First-principles data

InTiHfN (P$\bar{3}$m1, trigonal) by rev-vdW-DF2 => formation energy -1.18 eV per atom
CuPt-ordered In$_{0.5}$Ga$_{0.5}$P (R3m, rhombohedral) by MACE-MPA-0 (machine-learned potential) => formation energy -0.30 eV per atom
Ga3AlPAs3 (Pmm2) by vdW-DF3-opt1 (remark: doubtful: it includes the strain energy of another functional's geometry) => formation energy -0.40 eV per atom
ordered Mg$_{0.5}$Zn$_{0.5}$S (Cm, monoclinic) by optB88-vdW => formation energy -1.42 eV per atom
karrooite (magnesium dititanate) by DFT-LDA => formation energy -3.29 eV per atom; vs experimental value: formation enthalpy = -2509 kJ/mol (298 K, NIST-JANAF thermochemical tables)
Y4SeS3Cl4 (Fmm2) by MACE-MPA-0+D3(BJ) (machine-learned potential) => formation energy -2.31 eV per atom
Ca2PbSe3 (P-3m1) by PET-OMAD-S (machine-learned potential) => formation energy -1.52 eV per atom
Li$_4$Na$_2$AsSb (Pmm2, orthorhombic) by PET-MAD-S 1.6 (machine-learned potential) => formation energy -0.68 eV per atom
IrLaCa (P3m1, trigonal) by LDA+SOC (remark: doubtful: it includes the strain energy of another functional's geometry) => formation energy -0.33 eV per atom
V$_3$W$_2$C$_5$ (P$\bar{6}$m2, hexagonal) by MACE-MPA-0 (machine-learned potential) => formation energy -0.21 eV per atom
Au$_3$Na$_2$KSb$_2$ (R$\bar{3}$m, rhombohedral) by SG4 => formation energy -0.34 eV per atom
chalcopyrite cadmium tin arsenide (I$\bar{4}$2d, tetragonal) by r2SCAN meta-GGA => formation energy -0.21 eV per atom; vs experimental value: formation enthalpy = -60.7 kJ/mol
Ga$_2$CaS$_3$Se (P1, triclinic) by SOGGA => formation energy -1.03 eV per atom
TiIrCuAl6 (P4mm) by SCAN (remark: doubtful: it includes the strain energy of another functional's geometry) => formation energy -0.33 eV per atom
GaIr$_4$Fe$_3$ (P4/mmm, tetragonal) by r2SCAN meta-GGA => formation energy -0.24 eV per atom
VWSiGe$_3$ (Amm2, orthorhombic) by r2SCAN meta-GGA => formation energy -0.06 eV per atom
LaYGe2 (Amm2) by optPBE-vdW => formation energy -0.84 eV per atom
VAg$_3$SSe$_3$ (R3m, rhombohedral) by r²SCAN+rVV10 => formation energy -0.37 eV per atom
Al$_3$GaInP$_5$ (Imm2, orthorhombic) by MACE-MPA-0+D3(BJ) (machine-learned potential) => formation energy -0.46 eV per atom
InBiSb$_2$Te$_6$ (R3m, rhombohedral) by r²SCAN+D3(BJ) => formation energy -0.23 eV per atom
Al$_3$Ir$_2$Y (P6/mmm, hexagonal) by DFT (PBEsol) => formation energy -0.81 eV per atom
Li$_4$Cs$_4$Te$_3$S (I4mm, tetragonal) by r²SCAN+D3(BJ) (remark: doubtful: it includes the strain energy of another functional's geometry) => formation energy -1.30 eV per atom
In$_6$GaP$_2$As$_5$ (R3m, rhombohedral) by PET-OMat-S (machine-learned potential) => formation energy -0.24 eV per atom
Nb$_2$TiYGe$_2$ (P4mm, tetragonal) by optB86b-vdW => formation energy -0.56 eV per atom